DFT results

When CoPt₃Ni₂Ti₃ in Imm2, No. 44 is calculated with HSE06, the D(E) averaged from about 0.2 eV below to about 0.2 eV above E_F is 0.610 states/eV per atom. Measurements on unstrained ZrGeO4 (I41/a) find a volume of 10.41 Å³/atom (diffraction). We ran r2SCAN on zirconium germanate in P4/nbm, No. 125 (+2% biaxial strain parallel to (001)) and found that its mean atomic volume is 10.6 Å³/atom. We ran HSE06+D3 on carbon dioxide in P4₂/mnm, No. 136 (under 1.5 GPa) and found that its frequency of the lowest Γ-point optical mode (negative values denote imaginary frequencies) is 107.0 cm^-1. We ran r2SCAN on La₂YBiSb in Pmc2₁, No. 26 and found that its volumetric mass density is 7.094 g/cm^3, its avg. NN distance r_NN is 3.232 Å, its lattice parameter a is 4.474 Å, its b-axis length is 8.545 Å, its unit-cell parameter c is 8.542 Å and its ⟨d⟩ from the Bi site to its 9 NNs is 3.400 Å. We ran rev-vdW-DF2 on ordered Hf₀.₅Zr₀.₅S₁.₅Te₀.₅ in P3m1, No. 156 and found that its D(E) averaged from about 0.2 eV below to about 0.2 eV above E_F is 0.246 states/eV per atom. When potassium nickel trichloride in Pm-3m, No. 221 (fixed KHgCl₃ cell) is calculated with PBEsol, the D(E) averaged from about 0.2 eV below to about 0.2 eV above E_F is 0.445 states/eV per atom, the spin polarization P close to the Fermi level is -39.94 %, the arithmetic mean of the Voigt and Reuss shear moduli is 4.84 GPa, the Hill Young's modulus E_H is 11.30 GPa, the elastic modulus C11 is 6.68 GPa and the elastic modulus C12 is 5.16 GPa. We ran PBEsol on Ti6W5Ru in Immm and found that its D(E) averaged from about 0.4 eV below to about 0.4 eV above E_F is 1.259 states/eV per atom. When alane in R-3c, No. 167 (under 5 GPa) is calculated with PBEsol, the frequency of the lowest Γ-point optical mode (negative values denote imaginary frequencies) is 285.8 cm^-1, the direction-averaged optical dielectric constant is 5.446, the n_avg (long-wavelength limit, mean over directions) is 2.334 and the linear birefringence (e-ray index minus o-ray index) is 0.015.